Computed values

With VASP (PBEsol, Makov-Payne), we obtain for HfO2:Ta with a 3-fold VO beside the dopant (Δμ(O) = −1 eV) a depth of the first electron of 1.72 eV, an optical depth of the first electron of 2.85 eV and a binding energy of -0.530 eV.
Calculations on Pt/Co/Rh(111) at +1% strain with our DFT code (PBE) yield a d-band centre of -2.64 eV, a lowest exchange energy with the second layer of 0.75 eV, a height of OH above the scaling line of 0.32 eV, an overpotential of oxygen reduction of 0.480 V and an overpotential of hydrogen evolution of 0.07 V.
With r2SCAN meta-GGA, we obtain for Pb3BrF5 (space group Pm, no. 6) a calculated least direct gap of 3.93 eV.
With VASP (PBEsol with hybrid band edges), we obtain for GaP containing 10^16.72 Zn atoms/cm³, grown at 850 °C and anion richness 0.48 (0 = anion-poor, 1 = anion-rich) a log10 of the holes per cm³ of 16.70, a log10 of the solubility per cm³ of 19.75 and a supersaturation of -1.15 eV.
With HSE06, with the vacuum from r2SCAN, we obtain for a (01-12)-oriented delafossite AlCuO2 surface (space group R-3m, no. 166) an ionisation energy by HSE06 of 5.77 eV and an electron affinity by HSE06 of 2.29 eV.
With r2SCAN meta-GGA, we obtain for MgB2F8 (space group R-3, no. 148) a net magnetic moment of 0.00 μB per atom.
With r2SCAN+rVV10, we obtain for PdZnF6 (space group R-3, no. 148) a density of 5.08 g/cm³, an energy above competing phases of -80 meV/atom and a cohesive energy of 3.36 eV/atom. As measured, PdZnF6 (R-3) has a density of 4.9 g/cm³ (LiSbF6 type, X-ray).
With r2SCAN meta-GGA, we obtain for GaSr3N3 (space group P6_3/m, no. 176) a volume of 19.2 Å³ per atom. In experiments on it, the volume is 19.25 Å³/atom (235 K, diffraction).
Calculations on In3Pd4K2 (space group P-3m1, no. 164) with r2SCAN+rVV10 yield a formation energy of -0.38 eV per atom.
With DFT (PBE), we obtain for Ru2Sc4CsTe2 (space group P4/mmm, no. 123) a calculated band gap of 0.00 eV.
With VASP (PBEsol with hybrid band edges), we obtain for CuInSe2, doped with 10^15 cm⁻³ Be, grown at 370 °C with anion share 1 and copper share 0.9 a log10 of the holes per cm³ of 16.16, an acceptor level of 0.0386 eV, a log10 of the compensating charge per cm³ of 19.61 and a supersaturation of -0.570 eV.
With r2SCAN meta-GGA, we obtain for ordered Cu2Hg0.5Cd0.5S2 (space group C2, no. 5) a formation energy of -0.31 eV per atom.